GGA-PBE gives NiAs-type MoN (-3% uniaxial strain along [0001]) a lattice constant a of 2.881 Å, a lattice constant c of 5.519 Å, a density of 9.204 g/cm³, a mean distance to the nearest neighbour of 2.161 Å, a shortest distance from N to its first shell of neighbours of 2.161 Å and a longest distance from N to its first shell of neighbours of 2.161 Å. Experimentally, unstrained MoN (hexagonal) has a density of 9.2 g/cm³ (298 K). r²SCAN gives orthorhombic ZnSb (-2% uniaxial strain along [100]) a lattice constant a of 6.093 Å, a lattice constant b of 7.772 Å, a lattice constant c of 8.179 Å, a density of 6.419 g/cm³, a mean distance to the nearest neighbour of 2.664 Å and a shortest distance from Zn to its first shell of neighbours of 2.664 Å. In the lab, ZnSb (Pbca) shows a = 6.218, b = 7.741, c = 8.115 Å (diffraction, on the paper's own axes). In the lab, unstrained ZnSb (Pbca) shows a density of 6.33 g/cm³ (300 K). r²SCAN predicts that ordered Sn<sub>0.5</sub>Si<sub>1.5</sub>GeC (Pmm2) (+1% biaxial strain in the (001) plane) has a lattice constant a of 3.172 Å, a lattice constant b of 7.900 Å, a lattice constant c of 5.364 Å, a density of 4.599 g/cm³, a mean distance to the nearest neighbour of 2.087 Å and a shortest distance from Ge to its first shell of neighbours of 2.387 Å. GGA-PBE gives CoFe<sub>3</sub>B<sub>4</sub> (Pm) a lattice constant a of 3.971 Å, a lattice constant b of 2.970 Å, a lattice constant c of 5.369 Å, a density of 7.073 g/cm³, a mean distance to the nearest neighbour of 1.961 Å and a β of the conventional cell of 90.39 °. GGA-PBEsol predicts that ordered LiTa<sub>0.5</sub>Nb<sub>0.5</sub>O<sub>3</sub> (R3) (-3% uniaxial strain along [11-20]) has a lattice constant a of 5.124 Å, a lattice constant c of 13.90 Å, a density of 6.162 g/cm³, a mean distance to the nearest neighbour of 1.914 Å, a shortest distance from O to its first shell of neighbours of 1.880 Å and a longest distance from O to its first shell of neighbours of 2.281 Å. r²SCAN predicts that Ta<sub>2</sub>O<sub>5</sub> (Pmm2) has a lattice constant a of 3.839 Å, a lattice constant b of 7.334 Å, a lattice constant c of 6.198 Å, a density of 8.409 g/cm³, a mean distance to the nearest neighbour of 1.937 Å and a shortest distance from Ta to another atom of 1.920 Å. In experiments on Ta2O5 (α, tetragonal), the density is 8.53 g/cm³ (X-ray). r²SCAN gives ZrTiO4 (Pmmn) a lattice constant a of 3.469 Å, a lattice constant b of 3.512 Å, a lattice constant c of 10.42 Å, a density of 5.314 g/cm³ and a mean distance to the nearest neighbour of 1.980 Å. When ZrTiO4 (orthorhombic, Pbcn) is measured, the density is 5.15 g/cm³ (theoretical density from unit cell). r²SCAN gives HfV5CN5 (P3m1) (-3.6% biaxial strain in the (0001) plane) a lattice constant a of 2.745 Å, a lattice constant c of 16.27 Å, a density of 8.058 g/cm³, a mean distance to the nearest neighbour of 2.057 Å, a shortest distance from V to its first shell of neighbours of 2.018 Å and a longest distance from V to its first shell of neighbours of 2.080 Å.